Calculated properties

1. PrInSe2 (Amm2): r2SCAN magnetization M 0.5 Bohr magnetons per atom
2. VCuAu2 (I-4m2): vdW-DF-cx (remark: not the ground state) magnetization M 0.6 Bohr magnetons per atom
3. LiRuF6 (P312), +1.2% biaxial strain in the (0001) plane: LDA magnetization M 0.4 Bohr magnetons per atom
4. MnSnN2 (I-42d): HSE06 (remark: not the ground state) magnetization M 1.2 Bohr magnetons per atom
5. inverse Heusler Fe2NiGa: PBEsol magnetization M 1.2 Bohr magnetons per atom; vs measured: saturation moment per atom 1.222 μB (inverse Heusler, Hg2CuTi type, SQUID magnetometry)
6. HfAl2Mn3 (P4/mmm), +3.6% shear strain between [100] and [001]: AM05 magnetization M 1.2 Bohr magnetons per atom
7. B35 iron germanide: rev-vdW-DF2 magnetization M 0.7 Bohr magnetons per atom; vs measured: FeGe (P213): net moment 0.5 μB/atom (on a bulk sample)
8. AuMnO2 (C2/m), constrained to the AgMnO2 lattice: r2SCAN magnetization M 1.0 Bohr magnetons per atom
9. MnPSe4 (P-1): r2SCAN+rVV10 magnetization M 0.4 Bohr magnetons per atom
10. VSn2Se4Te2 (C2/m), constrained to the VPt2Se4Te2 lattice: LDA magnetization M 0.1 Bohr magnetons per atom
11. MnSbO2I (P21/m), constrained to the CdSbO2I lattice: mTASK magnetization M 1.0 Bohr magnetons per atom
12. iron distannide (Fmmm): HSE06 magnetization M 0.0 Bohr magnetons per atom
13. Mn3Ir (Pm-3m): optB88-vdW (remark: doubtful) magnetization M 0.2 Bohr magnetons per atom
14. Sc2Co2RuIr (C2/m): PBEsol magnetization M 0.1 Bohr magnetons per atom
15. VWSe2Te2 (P3m1): r2SCAN magnetization M 0.2 Bohr magnetons per atom
16. wolframite-type nickel molybdate (P2/c), under biaxial strain of -1% in the (001) plane: PBEsol+U (remark: not the ground state) magnetization M 0.3 Bohr magnetons per atom
17. nickel orthosilicate spinel, under biaxial strain of +0.8% in the (110) plane: r2SCAN+rVV10 magnetization M 0.6 Bohr magnetons per atom
18. Ba3CaFe2O9 (P-3m1): PBEsol magnetization M 0.0 Bohr magnetons per atom
19. L21 Co2FeAl, uniaxially strained by -2.4% along [001]: MVS magnetization M 1.3 Bohr magnetons per atom; vs measured: unstrained Co2FeAl (Fm-3m): saturation moment per atom 1.317 μB
20. Fe3N2 (I4/mmm), uniaxially strained by -0.75% along [100]: SCAN (remark: not the ground state) magnetization M 0.0 Bohr magnetons per atom
21. Zr3FeO (Pm-3m), constrained to the Zr3TiO lattice: PBEsol magnetization M 0.5 Bohr magnetons per atom
22. gadolinium pyrosilicate (C2/m), under biaxial strain of +0.75% in the (100) plane: r2SCAN+SOC magnetization M 1.3 Bohr magnetons per atom
23. YTiSe (P4/nmm): r2SCAN+SOC magnetization M 0.3 Bohr magnetons per atom
24. CaMnF6 (R-3), -4.5% uniaxial strain along [0001], other dimensions held: LDA magnetization M 0.4 Bohr magnetons per atom
25. Heusler GdPd2In, under biaxial strain of +2% in the (001) plane: optB88-vdW+U magnetization M 1.8 Bohr magnetons per atom
26. LaCo2As2 (Fmmm): HSE12s magnetization M 0.8 Bohr magnetons per atom; vs measured: LaCo2As2 (I4/mmm): saturation moment per atom 0.2 μB (single crystal, 2 K, magnetization against field)
27. nickel digermanide (Fm-3m), constrained to the NiSi2 lattice: OFR2 magnetization M 0.0 Bohr magnetons per atom
28. CrWCl5F (P1): r2SCAN (remark: not the ground state) magnetization M 0.1 Bohr magnetons per atom
29. Hf2VPd2 (I4/mmm): BLYP magnetization M 0.5 Bohr magnetons per atom
30. PbRuTeO6 (P312), +1% biaxial strain in the (0001) plane: r2SCAN magnetization M 0.2 Bohr magnetons per atom
31. V3PtS3Se5 (P3m1), constrained to the Sn3PtS3Se5 lattice: rev-vdW-DF2 magnetization M 0.3 Bohr magnetons per atom
32. NiIr7 (Fm-3m): LDA magnetization M 0.2 Bohr magnetons per atom